Computed values

Task: estimate the r2SCAN result for Sn2NbVO8F2 (Cm).
Answer: V/N 15.8 Å³ per atom

Task: estimate the GFN1-xTB (tight binding) result for MoNb7 (P4/mmm, no. 123) ((110) biaxial strain, ε = +0.75%).
Answer: V/N 18.7 Å³ per atom

Task: estimate the r2SCAN+rVV10 result for Sn4SeS3 (Pm, no. 6).
Answer: V/N 24.9 Å³ per atom

Task: estimate the PBEsol result for NbTaSr2N2O4 (P4cc, no. 103) (P = 2.5 GPa).
Answer: V/N 12.8 Å³ per atom

Q: What does PBEsol give for InTi5 (Cmmm, no. 65)?
A: The V/N is 17.2 Å³ per atom.

Task: estimate the PBEsol result for Zn2SSe (R3m) (at 1.5 GPa).
Answer: V/N 20.3 Å³ per atom

Task: estimate the MACE-MPA-0 (machine-learned potential) result for Ga2NbZr3C2 (P3m1, no. 156).
Answer: V/N 16.4 Å³ per atom

Task: estimate the PET-OMat-S (machine-learned potential) result for PdPb3 (Pmmn).
Answer: V/N 27.7 Å³ per atom

Q: What does r2SCAN give for Al3Co2Fe (I4/mmm, no. 139)?
A: The V/N is 11.3 Å³ per atom.

Q: What does WC give for Fe5Si (P-3m1, no. 164) ((0001) biaxial strain, ε = +0.5%)?
A: The V/N is 10.8 Å³ per atom.

Q: What does r2SCAN+rVV10 give for C4N5S3 (P-1, no. 2) (P = 3 GPa)?
A: The V/N is 11.9 Å³ per atom.
In experiments on C4N5S3 (P-1) at ambient pressure, the volume is 13.91 Å³/atom (293 K, diffraction).

Q: What does PBEsol give for Ga3NiMg2 (R-3m, no. 166)?
A: The V/N is 15.9 Å³ per atom.

Task: estimate the PBEsol result for Al3Cr4Hf (P4/mmm, no. 123).
Answer: V/N 14.3 Å³ per atom

Task: estimate the PBEsol result for PbSnZn2Se4 (R3m).
Answer: V/N 22.5 Å³ per atom

Q: What does TM give for AlAg2Ti (Fm-3m, no. 225)?
A: The V/N is 16.2 Å³ per atom.

Q: What does PET-MAD-S 1.6+D3(BJ) (machine-learned potential) give for AlAgTe2 (I-42d, no. 122) ((100) biaxial strain, ε = -3%)?
A: The V/N is 29.4 Å³ per atom.
In the lab, unstrained AlAgTe2 (I-42d) shows a volume of 29.31 Å³/atom (diffraction).

Task: estimate the r2SCAN+SOC result for LaCaSe2 (P4/mmm, no. 123).
Answer: V/N 27.5 Å³ per atom

Q: What does HSE06 give for Cu3Ni2 (Immm, no. 71) ((100) biaxial strain, ε = +2%) (remark: doubtful)?
A: The V/N is 12.1 Å³ per atom.

Q: What does BEEF-vdW give for CdPtIr5La2 (Cm, no. 8) (P = 5 GPa)?
A: The V/N is 19.4 Å³ per atom.

Task: estimate the PET-OMat-S (machine-learned potential) result for NbW6Ta (P4/mmm, no. 123).
Answer: V/N 16.6 Å³ per atom

Q: What does PBEsol give for UK2O4 (I4/mmm, no. 139)?
A: The V/N is 17.5 Å³ per atom.
Experimentally, it has a volume of 17.62 Å³/atom (diffraction).

Task: estimate the PBEsol result for SnCdSTe (P2/m, no. 10).
Answer: V/N 25.1 Å³ per atom

Task: estimate the vdW-DF2 result for Ca3GeO5 (P-43m) (-0.5% biaxial strain in the (001) plane).
Answer: V/N 15.3 Å³ per atom

Task: estimate the PBEsol result for CdMgS2 (P4/mmm, no. 123).
Answer: V/N 18.7 Å³ per atom

Q: What does r2SCAN give for SnPb3S3Te (Amm2, no. 38)?
A: The V/N is 28.3 Å³ per atom.

Q: What does PET-OMat-S (machine-learned potential) give for Ga3InP2Sb2 (Cc, no. 9)?
A: The V/N is 26.8 Å³ per atom.

Task: estimate the PBEsol result for Ba2RbCsP2 (P-4m2, no. 115).
Answer: V/N 38.5 Å³ per atom

Q: What does MS-B86bl give for Sb2S2Se (Immm, no. 71)?
A: The V/N is 27.6 Å³ per atom.

Q: What does r2SCAN give for ZrCdF6 (R-3, no. 148)?
A: The V/N is 19.0 Å³ per atom.

Task: estimate the MACE-MPA-0 (machine-learned potential) result for In2PSb (P-4m2) (at 6 GPa).
Answer: V/N 22.8 Å³ per atom

Q: What does r2SCAN give for Al4Co2CuRu (I4/mmm, no. 139)?
A: The V/N is 12.2 Å³ per atom.

Task: estimate the r2SCAN result for Mo2VHfN4 (P3m1, no. 156) ((0001) biaxial strain, ε = +1%).
Answer: V/N 10.3 Å³ per atom